Simulation summary

Compound & Symmetry & Case & experiment & Theory & Remark & net magnetization [μB/atom] \\
\hline
Fe₄Pd & I4/mmm, No. 139 & - & - & DFT (PBE) & - & 2.2 \\
tetragonal perovskite SrRuO₃ & I4/mcm, No. 140 & - & SrRuO3 (orthorhombic distorted perovskite (GdFeO3 type), Pnma): saturation moment per atom 0.28 μB (high-field magnetization) & PBE+rVV10L & - & 0.4 \\
ordered Fe₂Sb₀.₅As₀.₅ & P4mm, No. 99 & -3.6% (110) biaxial strain & - & DFT (PBE) & - & 1.2 \\
MgHgV₃O₈ & P6₃mc, No. 186 & - & - & DFT (r2SCAN) & - & 0.2 \\
NiFe & C2/m, No. 12 & - & Fe0.5Ni0.5 (alloy, Fm-3m): saturation moment per atom 1.56 μB (single crystal, 300 K, disordered, volume magnetization) & WC & - & 1.6 \\
tulameenite (FePt₂Cu) & - & - & - & WC & not the ground state & 1.0 \\
fcc Ni & - & - & saturation moment per atom 0.6 μB (fcc) & DFT (PBE) & - & 0.6 \\
MnSnTa2O8 & C2/m & +2.4% biaxial strain in the (100) plane & - & DFT (PBE) & - & 0.4 \\
Mg₃FeF₈ & Cmmm, No. 65 & - & - & DFT (LDA) & - & 0.3 \\
BaCaVO4 & I4mm & - & - & DFT (LDA) & - & 0.1 \\
Cu₂CoSiTe₄ & I-42m, No. 121 & - & - & DFT (r2SCAN) & not the ground state & 0.4 \\
Hf₃TaFe₈ & P3m1, No. 156 & - & - & SCAN & - & 1.2 \\
Mn₃SeO₆ & R3, No. 146 & - & - & DFT (PBEsol) & - & 0.7 \\
HfTi₂VO₈ & Pm, No. 6 & - & - & DFT (LDA) & - & 0.1 \\
Rb₃Mn₂ZnF₉ & P6₃/mmc, No. 194 & - & - & DFT (r2SCAN) & - & 0.0 \\
VTeSe & P3m1, No. 156 & with the lattice vectors of NiTeSe & - & DFT (LDA) & - & 0.4 \\